Q: What does HSE06+D3 give for GaS (gallium(II) sulfide) (R-3m) (+2.25% shear strain between [11-20] and [0001]) (remark: without LO-TO splitting)?
A: The highest zone-center phonon is 369 cm⁻¹.
When GaS (3R rhombohedral R-3m) is measured, the highest zone-centre phonon is 362 cm⁻¹ (film, Raman).

Task: estimate the HISS result for TaNi5 (Cmmm).
Answer: density of states within about 0.2 eV of the Fermi level 0.389 states/eV per atom

Q: What does PBEsol+SOC give for ScWO4 (Cmmm)?
A: The density of states within about 0.2 eV of the Fermi level is 0.347 states/eV per atom.

Q: What does r2SCAN give for antifluorite lithia (+6.75% shear strain between [001] and [110])?
A: The calculated smallest direct gap is 6.048 eV.

Task: estimate the OFR2 result for fluorite-type Sn2Pt (+2% biaxial strain in the (111) plane).
Answer: volume 22.8 Å³ per atom
In experiments on unstrained Sn2Pt (Fm-3m), the volume is 22.19 Å³/atom (diffraction).

Task: estimate the r²SCAN+rVV10 result for SnTeH2 (R-3m).
Answer: formation energy 0.44 eV per atom

Task: estimate the LDA result for HgCu2GeS2Te2 (C2) (+2% biaxial strain in the (010) plane, other dimensions held).
Answer: energy relative to the unstrained cell 7.830 meV/atom and mean in-plane stress, positive in tension 2.761 GPa

Task: estimate the PET-OMat-S (machine-learned potential) result for ordered Mg2.5Cd0.5Pt2Au (I4/mmm).
Answer: transverse speed of sound in a polycrystal 1.982 km/s and elastic Debye temperature 257.7 K

Task: estimate the vdW-DF2 result for chalcopyrite InAuTe2.
Answer: formation energy -0.24 eV per atom

Q: What does r2SCAN give for HfGe3O8 (P2/m)?
A: The calculated smallest direct gap is 2.283 eV.

Q: What does MN15-L give for MnRb2Cl4Br2 (I4/mmm) (on the lattice of K2MnCl4Br2)?
A: The magnetic moment is 0.33 μB per atom.

Task: estimate the r2SCAN result for Rb3AuI4 (Cmmm).
Answer: mean electronic relative permittivity 2.863 and long-wavelength refractive index (mean over directions) 1.692

Task: estimate the r2SCAN result for CdSn4Te5 (I4/m).
Answer: elastic Debye temperature 204.2 K

Q: What does rVV10 give for ZrW2S5Se (Cm) (+2.25% biaxial strain in the (001) plane)?
A: The volume is 21.4 Å³ per atom.

Q: What does PBEsol give for Au3Ni (I4/mmm)?
A: The phonon-limited resistivity at 300 K is 2.7 μΩ cm.

Task: estimate the PBEsol result for ScRbS2O8 (P-3m1).
Answer: calculated smallest direct gap 4.208 eV

Task: estimate the r2SCAN result for ScLaNa2SeS3 (Pm) (remark: without LO-TO splitting).
Answer: highest zone-center phonon 280 cm⁻¹

Task: estimate the PBEsol result for zinc-blende BeS (F-43m) (-2% uniaxial strain along [110]).
Answer: volume 14.0 Å³ per atom

Task: estimate the r²SCAN+rVV10 result for Ga3Co2Mn (P4/mmm) (-2.4% biaxial strain in the (110) plane).
Answer: volume 11.8 Å³ per atom

Task: estimate the MACE-MPA-0 (machine-learned potential) result for Sn4Si3C (P3m1) (+1.5% biaxial strain in the (0001) plane).
Answer: energy relative to the unstrained cell 3.974 meV/atom and mean in-plane stress, positive in tension 1.692 GPa

Task: estimate the PET-OMat-S (machine-learned potential) result for Cu2PbTe3 (Imm2).
Answer: lowest optical phonon at the zone centre (negative if imaginary) 30.05 cm⁻¹

Task: estimate the PBEsol result for In4N2PAs (Pm) (+6.75% shear strain between [010] and [001]).
Answer: lowest optical phonon at the zone centre (negative if imaginary) 38.01 cm⁻¹

Task: estimate the r2SCAN result for ordered Zr0.5Ti0.5Cu2In (P4/mmm).
Answer: formation energy -0.22 eV per atom

Q: What does PET-OMat-S (machine-learned potential) give for TlKI2 (R3m)?
A: The elastic constant C44 is 6.64 GPa, the Poisson's ratio (Hill average) is 0.306, the longitudinal speed of sound in a polycrystal is 2.038 km/s, the transverse speed of sound in a polycrystal is 1.077 km/s and the elastic Debye temperature is 99.86 K.